According to PBE, Mn2CuSi4 (space group Cmcm) has a lattice parameter along the a axis of 3.233 Å, a b lattice parameter of 27.55 Å and a cell length c of 3.763 Å.

At the PBE level, Nb4CrGe (space group P4/mcc) shows a lattice parameter along the a axis of 6.298 Å and a cell length c of 5.194 Å.

According to PBEsol, NiFe (space group R-3m) (+1.5% biaxial strain in the (0001) plane) has a lattice parameter along the a axis of 2.515 Å, a cell length c of 12.15 Å, a crystallographic density D_x of 8.578 g/cm^3, an average nearest-neighbor distance ⟨d_NN⟩ of 2.491 Å, a smallest first-neighbour distance of nickel of 2.491 Å and a longest Ni bond length in the first coordination shell of 2.515 Å. In experiments on unstrained NiFe (tetrataenite, P4/mmm), the density is 8.28 g/cm³.

At the PBE+U level, Mn2PdAg3O6 (space group C2/m) shows a lattice parameter along the a axis of 5.720 Å, a b lattice parameter of 8.984 Å, a cell length c of 6.410 Å and a ∠(a, c) of the conventional cell of 102.3 °.

According to PBE+U, Gd2Ru2In3 (space group Pnma) has a lattice parameter along the a axis of 18.85 Å, a b lattice parameter of 4.229 Å and a cell length c of 7.872 Å.

According to PBEsol, SnWO5 (space group Pm) has a lattice parameter along the a axis of 3.789 Å, a b lattice parameter of 3.766 Å, a cell length c of 6.723 Å, a crystallographic density D_x of 6.686 g/cm^3, an average nearest-neighbor distance ⟨d_NN⟩ of 1.891 Å and a ∠(a, c) of the conventional cell of 97.97 °.

According to PBEsol, strontium chloride (space group Pnnm) has a lattice parameter along the a axis of 6.615 Å, a b lattice parameter of 6.646 Å, a cell length c of 4.436 Å, a crystallographic density D_x of 2.700 g/cm^3, an average nearest-neighbor distance ⟨d_NN⟩ of 2.868 Å and a shortest interatomic distance involving Sr of 2.868 Å. In experiments on SrCl2 (cubic, Fm-3m), the density is 3.052 g/cm³ (298 K).

At the r2SCAN level, Ta5NbN3 (space group Cm) (-1% biaxial strain in the (001) plane) shows a lattice parameter along the a axis of 5.237 Å, a b lattice parameter of 9.099 Å, a cell length c of 4.990 Å, a crystallographic density D_x of 14.52 g/cm^3, an average nearest-neighbor distance ⟨d_NN⟩ of 2.143 Å and a smallest first-neighbour distance of tantalum of 2.137 Å.

At the rev-vdW-DF2 level, WMoSe2Te2 (space group P-6m2) shows a lattice parameter along the a axis of 3.412 Å, a cell length c of 13.61 Å, a crystallographic density D_x of 8.384 g/cm^3 and an average nearest-neighbor distance ⟨d_NN⟩ of 2.640 Å.

According to PBE+U, KV3F10 (space group P6_3mc) has a lattice parameter along the a axis of 7.139 Å and a cell length c of 10.53 Å.

According to r²SCAN+D3(BJ), bismuth oxide (space group Fd-3m) (+1% biaxial strain in the (111) plane) has a lattice parameter along the a axis of 11.23 Å, a crystallographic density D_x of 8.730 g/cm^3, an average nearest-neighbor distance ⟨d_NN⟩ of 2.116 Å, a smallest first-neighbour distance of oxygen of 2.115 Å, a longest O bond length in the first coordination shell of 2.117 Å and a (111) out-of-plane strain of -0.637 %. In the lab, unstrained Bi2O3 (phase not stated) shows a density of 9.044 g/cm³ (from fused basic nitrate).

According to PBE, Ir2Al9 (space group P2_1/c) (-2.4% uniaxial strain along [001]) has a lattice parameter along the a axis of 6.422 Å, a b lattice parameter of 6.505 Å, a cell length c of 8.554 Å, a crystallographic density D_x of 5.852 g/cm^3, an average nearest-neighbor distance ⟨d_NN⟩ of 2.529 Å and a smallest first-neighbour distance of iridium of 2.459 Å. In the lab, Ir2Al9 (P21/c) shows a = 6.378 Å (X-ray diffraction, on the paper's own axes).

According to PBEsol, SrPbTi2O6 (space group P4/mmm) (+0.75% biaxial strain in the (001) plane) has a lattice parameter along the a axis of 3.933 Å, a cell length c of 7.776 Å, a crystallographic density D_x of 6.716 g/cm^3, an average nearest-neighbor distance ⟨d_NN⟩ of 2.114 Å, a smallest first-neighbour distance of lead of 2.781 Å and a longest Pb bond length in the first coordination shell of 2.793 Å.

At the PBE level, ZrTi3Si4 (space group Pm) (+2.4% biaxial strain in the (100) plane) shows a lattice parameter along the a axis of 5.036 Å, a b lattice parameter of 3.776 Å, a cell length c of 6.834 Å, a crystallographic density D_x of 4.436 g/cm^3, an average nearest-neighbor distance ⟨d_NN⟩ of 2.540 Å and a smallest first-neighbour distance of silicon of 2.446 Å.

According to PBEsol, Ag2CuAl (space group P4/mmm) (at 8 GPa) has a lattice parameter along the a axis of 3.925 Å, a cell length c of 3.650 Å, a crystallographic density D_x of 9.045 g/cm^3, an average nearest-neighbor distance ⟨d_NN⟩ of 2.680 Å, a smallest first-neighbour distance of aluminum of 2.680 Å and a longest Al bond length in the first coordination shell of 2.775 Å.

At the PBE level, Cd2HgZnSe4 (space group Cm) (+1% biaxial strain in the (001) plane) shows a lattice parameter along the a axis of 14.43 Å, a b lattice parameter of 4.345 Å, a cell length c of 7.405 Å, a crystallographic density D_x of 5.869 g/cm^3, an average nearest-neighbor distance ⟨d_NN⟩ of 2.593 Å and a smallest first-neighbour distance of mercury of 2.716 Å.

According to PBE, HfPtSi2 (space group Pmma) has a lattice parameter along the a axis of 7.405 Å, a b lattice parameter of 3.660 Å, a cell length c of 4.858 Å, a crystallographic density D_x of 10.84 g/cm^3 and an average nearest-neighbor distance ⟨d_NN⟩ of 2.577 Å.

At the PBE level, ZrWMo2N4 (space group P-3m1) (+1.2% biaxial strain in the (0001) plane) shows a lattice parameter along the a axis of 2.941 Å, a cell length c of 11.53 Å, a crystallographic density D_x of 10.05 g/cm^3, an average nearest-neighbor distance ⟨d_NN⟩ of 2.197 Å, a smallest first-neighbour distance of molybdenum of 2.174 Å and a longest Mo bond length in the first coordination shell of 2.236 Å.

At the PBEsol level, VMo3C2 (space group Pc) (-1% biaxial strain in the (001) plane) shows a lattice parameter along the a axis of 4.604 Å, a b lattice parameter of 5.887 Å, a cell length c of 5.175 Å, a crystallographic density D_x of 8.590 g/cm^3, an average nearest-neighbor distance ⟨d_NN⟩ of 2.046 Å and a smallest first-neighbour distance of molybdenum of 2.065 Å.

According to PBE+D3(BJ), WNb3S8 (space group P-6m2) (+1% biaxial strain in the (0001) plane) has a lattice parameter along the a axis of 3.295 Å, a cell length c of 23.84 Å, a crystallographic density D_x of 5.327 g/cm^3, an average nearest-neighbor distance ⟨d_NN⟩ of 2.457 Å, a smallest first-neighbour distance of sulfur of 2.437 Å and a longest S bond length in the first coordination shell of 2.467 Å.

At the PBE+D3(BJ) level, TaMo2ReS8 (space group Pmm2) (-1% biaxial strain in the (010) plane) shows a lattice parameter along the a axis of 3.132 Å, a b lattice parameter of 12.15 Å, a cell length c of 5.423 Å, a crystallographic density D_x of 6.563 g/cm^3, an average nearest-neighbor distance ⟨d_NN⟩ of 2.394 Å and a smallest first-neighbour distance of sulfur of 2.387 Å.

At the PBEsol level, m-zirconia shows a lattice parameter along the a axis of 5.128 Å, a b lattice parameter of 5.212 Å, a cell length c of 5.295 Å, a crystallographic density D_x of 5.864 g/cm^3, an average nearest-neighbor distance ⟨d_NN⟩ of 2.083 Å and a ∠(a, c) of the conventional cell of 99.61 °. In experiments on ZrO2 (P21/c), a = 5.147, b = 5.205, c = 5.319 Å (powder XRD, on the paper's own axes) and the density is 5.89 g/cm³ (monoclinic, 298 K).

According to r2SCAN, Ru4Pt2NiAl7 (space group P4mm) (-2.4% uniaxial strain along [110]) has a lattice parameter along the a axis of 2.991 Å, a cell length c of 20.62 Å, a crystallographic density D_x of 9.381 g/cm^3, an average nearest-neighbor distance ⟨d_NN⟩ of 2.517 Å, a smallest first-neighbour distance of platinum of 2.584 Å and a longest Pt bond length in the first coordination shell of 2.999 Å.

At the PBE+U level, LuCuCr3O8 (space group P3m1) shows a lattice parameter along the a axis of 5.909 Å and a cell length c of 4.992 Å.

At the PBE+U level, Ba6MnCo3O12 (space group C2) shows a lattice parameter along the a axis of 9.361 Å, a b lattice parameter of 10.10 Å, a cell length c of 6.902 Å and a ∠(a, c) of the conventional cell of 96.30 °.

At the r2SCAN level, InGa3Sb4 (space group Amm2) (at 4 GPa) shows a lattice parameter along the a axis of 4.312 Å, a b lattice parameter of 8.637 Å, a cell length c of 12.21 Å, a crystallographic density D_x of 5.925 g/cm^3, an average nearest-neighbor distance ⟨d_NN⟩ of 2.619 Å and a smallest first-neighbour distance of indium of 2.717 Å.

At the PBEsol level, Li2InSb (space group P4/mmm) (+2.4% biaxial strain in the (001) plane) shows a lattice parameter along the a axis of 3.444 Å.

At the PBEsol level, Sr2TiBiO6 (space group Fm-3m) shows a lattice parameter along the a axis of 8.212 Å, a crystallographic density D_x of 6.333 g/cm^3 and an average nearest-neighbor distance ⟨d_NN⟩ of 2.157 Å.

At the PBE+U level, GdPdSi3 (space group P2/m) shows a lattice parameter along the a axis of 4.133 Å, a b lattice parameter of 4.056 Å, a cell length c of 11.09 Å and a ∠(a, c) of the conventional cell of 100.7 °.

At the PBEsol level, NaCoZr2F11 (space group C2/m) (-1% uniaxial strain along [010]) shows a lattice parameter along the a axis of 9.095 Å, a b lattice parameter of 6.646 Å, a cell length c of 7.772 Å, a crystallographic density D_x of 3.729 g/cm^3, an average nearest-neighbor distance ⟨d_NN⟩ of 2.031 Å and a smallest first-neighbour distance of fluorine of 1.944 Å. As measured, NaCoZr2F11 (C2/m) has a = 9.037, b = 6.7, c = 7.725 Å (diffraction, on the paper's own axes).

At the PBEsol level, TlLuS2 (space group R-3m) (-1% uniaxial strain along [0001]) shows a lattice parameter along the a axis of 3.882 Å, a cell length c of 21.94 Å, a crystallographic density D_x of 7.715 g/cm^3, an average nearest-neighbor distance ⟨d_NN⟩ of 2.789 Å, a smallest first-neighbour distance of lutetium of 2.671 Å and a longest Lu bond length in the first coordination shell of 2.671 Å. Experiment gives unstrained TlLuS2 (alpha-NaFeO2 type, R-3m) a = 3.98, c = 22.59 Å.

According to r2SCAN, Ti6AlSiC4 (space group P-6m2) (+2% biaxial strain in the (0001) plane) has a lattice parameter along the a axis of 3.130 Å, a cell length c of 17.96 Å, a crystallographic density D_x of 4.255 g/cm^3, an average nearest-neighbor distance ⟨d_NN⟩ of 2.235 Å, a smallest first-neighbour distance of silicon of 2.708 Å and a longest Si bond length in the first coordination shell of 2.708 Å. When unstrained Ti3Si0.5Al0.5C2 (alloy, P63/mmc) is measured, the density is 4.35 g/cm³ (polycrystal, 298 K).